Simulation summary

(001) CsBSe3 surface [#14], 11.8 Å film by PBE0@PBE => calculated E_gap 3.31 eV
AlInGa2S6 (aluminum indium gallium sulfide) [#146] by SCAN => calculated E_gap 1.59 eV
ordered PtSe0.75S1.25, atomically thin sheet by PBE => calculated E_gap 1.51 eV
K5Sr2As3 [I4/mmm] by HSE06@PBE => calculated E_gap 0.91 eV
Si2N2O, thin film exposing the (110) face, about 9 Å thick, with Sb for the outermost N by HSE06@PBE => calculated E_gap 1.20 eV
GaAl2P3 (gallium aluminum phosphide) [#156], (11-20) face, 7.7 Å film by r²SCAN => calculated E_gap 1.64 eV
(11-20) In3P2As surface [#156], 4.2 Å film by HSE06 => calculated E_gap 2.34 eV
stishovite (SiO2) [P42/mnm], (100) surface, 14.8 Å film by HSE06@PBE => calculated E_gap 6.52 eV [experiment: bulk SiO2 (P42/mnm): optical gap 8.75 eV (single crystal, 290 K, optical absorption threshold)]
GaIn3Sb4 [Pmm2] by PBEsol => calculated E_gap 0.00 eV
(001) pyrite-type SnO2 surface [#205], 10.2 Å film by PBEsol => calculated E_gap 0.69 eV [experiment: bulk SnO2 (rutile, P42/mnm): band gap 3.7 eV]
beta-LiAl [Fd-3m] by LDA => calculated E_gap 0.00 eV [experiment: band gap 0 eV (NaTl type, metallic, no gap)]
In2AlSb3 [P3m1], (11-20) surface, 6.8 Å film by LDA => calculated E_gap 0.27 eV
Rb2SrZnF6 (rubidium strontium zinc fluoride) [#123] by revPBE+D3(BJ) => calculated E_gap 4.74 eV
Zr4N4Cl3Br, sheet by r²SCAN+D3(BJ)-ATM => calculated E_gap 2.26 eV
ordered Al0.5In0.5Se [#1] by HSEsol => calculated E_gap 2.11 eV
InAl2GaO6 [Cm] by HSE06@PBE => calculated E_gap 4.34 eV